Task: estimate the DFT (r2SCAN) result for NiCu₂Ru₅ in R3̄m.
Answer: formation energy per atom 0.39 eV/atom

Q: What does DFT-PBEsol give for Bi₃Sc₄S in Cmmm?
A: The average volume per atom is 23.8 Å³ per atom.

Task: estimate the SevenNet-l3i5 (machine-learned potential) result for GaScSi₂ in P3̄m1 (remark: without LO-TO splitting).
Answer: highest-frequency Γ mode without LO–TO splitting 348 cm⁻¹

Task: estimate the DFT (LDA) result for lonsdaleite Si ([0001]–[11̄00] shear strain: +0.75%) (remark: doubtful: the gap is so narrow that the bands may be inverted).
Answer: hole effective mass (harmonic mean over directions) 0.267 m₀
Measurements on unstrained Si (phase not stated) find a hole mass of 0.16 m_e (smallest effective mass).

Q: What does DFT (r2SCAN) give for ordered Sr₀.₅Ca₀.₅Te₂ in P4/nbm?
A: The formation energy per atom is -1.28 eV/atom.

Q: What does DFT (r2SCAN) give for ScKSSe in R3m?
A: The average volume per atom is 24.6 Å³ per atom.

Q: What does DFT-PBEsol give for TaNb2Mo2W6 in Cm (-1% biaxial strain in the (100) plane)?
A: The DOS within ~0.4 eV of EF is 0.443 states/eV per atom, the total energy per atom referenced to zero strain is 4.761 meV atom⁻¹ and the average in-plane stress (tensile positive) is -4.894 GPa.

Q: What does DFT-PBEsol give for ordered CuBS₁.₅Se₀.₅ in Pc (+1.5% [100] uniaxial strain)?
A: The calculated smallest valence-to-conduction band gap at the same k-point is 1.497 eV.

Q: What does r2SCAN+D3(BJ) give for C₆H₄BClF₃NO₂ in C2/c?
A: The hole effective mass (harmonic mean over directions) is 6.280 m₀.

Task: estimate the DD-PBE0 result for chalcopyrite MgGeAs₂ (0.5 GPa).
Answer: calculated electronic band gap 1.23 eV

Q: What does DFT (r2SCAN) give for ordered FeCoPd₂As₁.₅P₀.₅ in Fmm2 ([010]–[001] shear strain: +3.6%)?
A: The DOS within ~0.4 eV of EF is 0.737 states/eV per atom, the total energy per atom referenced to zero strain is 1.466 meV atom⁻¹ and the τ_shear is 1.016 GPa.

Q: What does DFT (r2SCAN) give for Co₂Pd₃ in Cmmm (120° spiral spin structure)?
A: The DOS within ~0.4 eV of EF is 1.054 states/eV per atom, the maximum local spin moment is 2.068 μB and the relative energy vs. the run started with all spins parallel is 316.5 meV per Co atom.

Q: What does HSE06+D3(BJ) give for TiSe₃ in Cmcm (+2.4% biaxial strain parallel to (010), zero out-of-plane strain)?
A: The calculated smallest valence-to-conduction band gap at the same k-point is 0.723 eV.

Task: estimate the r2SCAN+D3(BJ) result for ordered In₂BiSe₀.₅S₀.₅ in I4̄m2.
Answer: calculated electronic band gap 0.00 eV

Q: What does DFT-PBEsol give for Na2InAlTe4 in I-4?
A: The ρ_calc is 4.117 g/cm3, the average nearest-neighbor distance ⟨dNN⟩ is 2.756 Å, the unit-cell edge length a is 7.220 Å, the unit-cell edge length c is 10.80 Å and the mean bond length between the Te site and its 4 nearest neighbours is 2.900 Å.

Task: estimate the HLE17 result for C₁₈H₁₂P₄ in P1̄ (1 GPa).
Answer: me* 1.14 m₀

Q: What does optPBE-vdW give for SnLa₂Cl₂ in R3̄m (remark: doubtful: the gap is so narrow that the bands may be inverted)?
A: The hole effective mass (harmonic mean over directions) is 0.685 m₀.

Task: estimate the PBEsol+SOC result for PtCoFe in P6₃/mmc (1.5 GPa).
Answer: calculated electronic band gap 0.00 eV

Q: What does DFT (r2SCAN) give for ReNi7 in P-6m2?
A: The reflectivity at 589 nm is 69.46 %, the refractive index n (λ = 589 nm) is 3.366, the imaginary refractive index (589 nm) is 5.002, the refractive index n (λ = 193 nm) is 1.508 and the imaginary refractive index (193 nm) is 1.661.

Task: estimate the r2SCAN+D3(BJ) result for Nb₃TiS₈ in P3̄m1 (ε_biax = -1% in the (0001) plane).
Answer: DOS within ~0.4 eV of EF 0.466 states/eV per atom, total energy per atom referenced to zero strain 2.691 meV atom⁻¹ and average in-plane stress (tensile positive) -2.145 GPa

Task: estimate the MACE-MPA-0 (machine-learned potential) result for corundum-type Ta₂Mg₄O₉ in P3̄c1 (6 GPa).
Answer: average volume per atom 10.8 Å³ per atom
In the lab, Ta2Mg4O9 (P-3c1) at ambient pressure shows a volume of 10.82 Å³/atom (diffraction).

Task: estimate the hybrid DFT (HSE06) result for ZnAg₂IrSc₄ in R3̄m (8 GPa).
Answer: calculated electronic band gap 0.00 eV

Q: What does DFT (r2SCAN) give for pyrite-type SiP₂ in Pa3̄?
A: The compression modulus is 120 GPa.
As measured, SiP2 (phase not stated) has a bulk modulus of 128.4 GPa (298 K).

Task: estimate the BLYP result for Sn3SiO8 in C222.
Answer: me* 0.28 m₀

Q: What does MS1 give for Al₄CoNb₂ in Cm (FM)?
A: The magnetic moment is 0.24 μB per atom.

Q: What does SCAN give for NbRb₃O₄ in I4̄2m (ε_biax = +3% in the (100) plane) (remark: doubtful)?
A: The hole effective mass (harmonic mean over directions) is 4.215 m₀.

Task: estimate the hybrid DFT (HSE06) result for rutile SnO2 in P42/mnm (-0.75% biaxial strain in the (100) plane).
Answer: me* 0.23 m₀
Experiment gives unstrained SnO2 (P42/mnm) an electron mass of 0.3 m_e (density-of-states).

Task: estimate the MACE-MPA-0 (machine-learned potential) result for GeSe2 in Pbcn.
Answer: average volume per atom 25.5 Å³ per atom

Q: What does SevenNet-l3i5 (machine-learned potential) give for ZrY₃O in Pm3̄m?
A: The formation energy per atom is -1.10 eV/atom.

Q: What does DFT-PBEsol give for PbSn₂Ti₃Zr₃ in P6̄2m?
A: The DOS within ~0.2 eV of EF is 0.654 states/eV per atom, the Voigt–Reuss–Hill shear modulus is 55.30 GPa, the aggregate Young's modulus Y (VRH) is 143.7 GPa, the elastic constant C11 is 191.7 GPa, the elastic constant C12 is 84.15 GPa and the elastic constant C13 is 95.08 GPa.

Q: What does DFT-PBEsol give for W₂TaHfSi₄ in Pmmm?
A: The formation energy per atom is -0.15 eV/atom.

Q: What does DFT-PBEsol give for Ta₂Sr₂O₇ in Cmc2₁ (ε_biax = +3% in the (001) plane)?
A: The average volume per atom is 14.5 Å³ per atom.
As measured, unstrained Ta2Sr2O7 (Cmc21) has a volume of 13.84 Å³/atom (diffraction).